Computed values

Sc4ZrPd5 (P4/mmm), (101) surface, 9.5 Å film; PBEsol; work function φ: 3.76 eV
layered hexagonal MgMoN2, hafnium at the molybdenum position (Hf_{Mo}), x_Hf = 25%; r²SCAN; computed energy of the lowest unoccupied state relative to the highest occupied state: 0.000 eV
half-Heusler HoNiBi; PBEsol; cell parameter a: 6.398 Å; volumetric mass density: 10.97 g/cc; average nearest-neighbor distance: 2.770 Å; shortest nearest-neighbor distance: 2.770 Å [experiment: a = 6.391 Å (polycrystal, powder X-ray diffraction)]
HfTi3Pd2 (P4mm), (110) surface, 6.6 Å film; r2SCAN+rVV10; E_surf: 2.33 J/m2
CuFeSb (P4/nmm), (100) surface, thickness t = 7.7 Å; HSE06; computed E_g: 0.00 eV
TiAl7 (C2/m), neutral aluminum vacancy defect (Vac_{Al}) (site 2 of 4), 32-atom supercell, Al-rich conditions; SCAN+rVV10 (remark: doubtful: it includes the strain energy of another functional's geometry); formation energy E_f: 0.81 eV
AuSn5P4 (I4/mmm), (100) surface, 5.9 Å film; LDA (remark: doubtful); density of states within about 0.2 eV of the Fermi energy: 0.419 states/eV per atom
MgZnTe2, (110) film, about 11 Å thick; PBEsol; cell parameter a: 8.883 Å; lattice parameter b: 12.40 Å; average nearest-neighbor distance: 2.637 Å; thickness excluding van der Waals radii: 9.412 Å
Hf6CoSe2 (P31m); PBEsol; density of states within about 0.4 eV of the Fermi energy: 0.601 states/eV per atom
CdZnTe2 (Pmc21), (010) surface, 7.7 Å film; HSE12s; electron affinity χ: 3.31 eV
Zr2InN (Cmcm), (001) surface, thickness t = 9.2 Å; HSE06; density of states within about 0.2 eV of the Fermi energy: 0.378 states/eV per atom
CePt (Cmcm); PBEsol; cell volume per atom: 22.4 Å³/atom [experiment: volume = 23.78 Å³/atom (diffraction)]
Ge5Si4C (R3m); HISS; density of states within about 0.2 eV of the Fermi energy: 0.022 states/eV per atom
Ti3TaC2N2 (R-3m); r²SCAN; density of states within about 0.4 eV of the Fermi energy: 0.360 states/eV per atom
LaIrAl6 (P4/mmm); AM05; density of states within about 0.4 eV of the Fermi energy: 0.332 states/eV per atom
In3Ga3P5As (Pm), germanium at the gallium position (Ge_{Ga}) (site 1 of 3), 1-in-6 replacement; HSE06; computed energy of the lowest unoccupied state relative to the highest occupied state: 0.000 eV
Ga2TeSe (P-1), neutral gallium vacancy defect (Vac_{Ga}) (site 2 of 4), 32-atom simulation cell; rVV10; average outward breathing displacement of the defect's nearest neighbours: -0.270 Å; maximum host-atom displacement: 1.376 Å
Ca2PtSi (R3m), Au substituting for Pt, 1 in 7; HSE06 (remark: doubtful); energy of substitution: 1.11 eV
Ba2VO4 (Fmmm); HSE06; computed E_g: 2.15 eV
Y3PSb2 (I4/mmm), (100) surface, thickness t = 4.2 Å; WC (remark: doubtful: it includes the strain energy of another functional's geometry); E_surf: 1.06 J/m2
Cu2TeBr6 (R-3); HSE06+D3; cell volume per atom: 29.7 Å³/atom
AgBS2 (C2/c); PBEsol+D3(BJ); hole effective mass (harmonic mean over directions): 0.741 m_0
Pd2In3 (P-3m1), iridium at the palladium position (Ir_{Pd}), 1-in-12 replacement; PBEsol; energy of substitution: 0.79 eV
Hf5In3 (Cmmm); HISS; density of states within about 0.4 eV of the Fermi energy: 0.569 states/eV per atom
ferroelectric LiTaO3 (R3c), S substituting for O, 1 in 24; PBEsol0; computed largest energy gap near the Fermi level: 4.290 eV; computed energy of the lowest unoccupied state relative to the highest occupied state: 4.290 eV [experiment: undoped LiTaO3 (R3c): band gap = 4.7 eV]
Ba4GeP (P4/mmm), carbon at the phosphorus position (C_{P}), 1-in-4 replacement; HSE06; density of states within about 0.4 eV of the Fermi energy: 0.424 states/eV per atom
RuCuO4 (Pnc2), neutral oxygen vacancy defect (Vac_{O}) (next to 2 Cu and 1 Ru), 24-atom simulation cell; r²SCAN; density of states within about 0.4 eV of the Fermi energy: 0.595 states/eV per atom
Ag2HgSiSe3Te (Cm), (010) surface, thickness t = 12.5 Å; r²SCAN; electron affinity χ: 4.70 eV
Pt5NiGe4 (Amm2); r²SCAN; cell parameter a: 7.436 Å; lattice parameter b: 3.482 Å; unit-cell parameter c: 12.12 Å
Ag5Sn (Cmmm); PBEsol; density of states within about 0.2 eV of the Fermi energy: 0.282 states/eV per atom
In2Sn5 (Immm); GAM (remark: doubtful: it includes the strain energy of another functional's geometry); formation energy: 0.07 eV atom⁻¹
Sr2CaNAs (Imma); r²SCAN; cell parameter a: 7.169 Å; lattice parameter b: 9.440 Å; unit-cell parameter c: 7.266 Å